Formula, Space group, System, Method, Remark, Result, experiment
tetragonal NiSr2TeO6, "I4/m, tetragonal", "neutral H interstitial (H_i), periodic cell with 30 atoms", DFT (PBE), -, net spin moment of the cell 5.034 μB; largest spin moment on one atom 1.451 μB, -
zinc blende Si0.5Ge0.5, -, -, DFT (LDA), -, longitudinal speed of sound in a polycrystal 6.441 km/s; transverse speed of sound in a polycrystal 3.906 km/s; elastic Debye temperature 468.9 K, -
orthorhombic Si2CGe, "Pmn2_1, orthorhombic", "(100) surface, film 8.4 angstroms in thickness", DFT (PBEsol), -, electron affinity 4.51 eV, -
rhombohedral B2NP, "R3m, rhombohedral", "substitutional Ge on the B site (GeB) (next to 1 N), 1 in every 26 substituted", DFT (PBEsol), -, substitution energy 5.44 eV, -
orthorhombic ReW2O9, "Cmmm, orthorhombic", "neutral O vacancy defect (VO) (site 3 of 4), periodic cell with 24 atoms", DFT (PBE), doubtful, density of states within about 0.4 eV of the Fermi level 0.315 states/eV per atom, -
monoclinic ZrHf2S6, "C2/m, monoclinic", -, DFT (LDA), doubtful, mean electron mass 0.54 electron masses, -
rhombohedral ordered In0.2Ga0.4Al0.4Sb, "R3m, rhombohedral", "(11-20) surface, film 4.5 angstroms in thickness", DFT (PBE), -, ionization potential 4.94 eV, -
trigonal ordered Sn0.8Ge0.2SSe, "P3m1, trigonal", "substitutional Bi on the Sn site (BiSn) (site 4 of 4), Bi doping level: 8.33%", PBE+D3(BJ), -, lattice constant a 3.712 Å; lattice constant c 29.39 Å; mean distance from the doped site to its 6 nearest neighbours 2.831 Å; change in volume per atom 0.707 %, -
Rh2Cu3Al5, Cm, "(010) surface, 4.1 Å film", DFT (PBE), -, work function 4.44 eV, -
trigonal GeSb4Te4, "P-3m1, trigonal", "substitutional Bi on the Sb site (BiSb) (6-fold site), 1 in every 16 substituted", revPBE, doubtful: it includes the strain energy of another functional's geometry, substitution energy -0.26 eV, -
orthorhombic PdCo3, "Imm2, orthorhombic", "(100) surface, film 6.4 angstroms in thickness", DFT (PBEsol), -, density of states within about 0.2 eV of the Fermi level 1.256 states/eV per atom; spin polarisation near the Fermi level -74.44 %; largest spin moment on one atom 2.017 μB, -
orthorhombic germanium diselenide, "Fdd2, orthorhombic", -, optB88-vdW, doubtful: it includes the strain energy of another functional's geometry, energy of formation -0.17 eV per atom, "GeSe2 (P21/c): formation enthalpy -102 kJ/mol, or -0.353 eV per atom (by combustion calorimetry in fluorine)"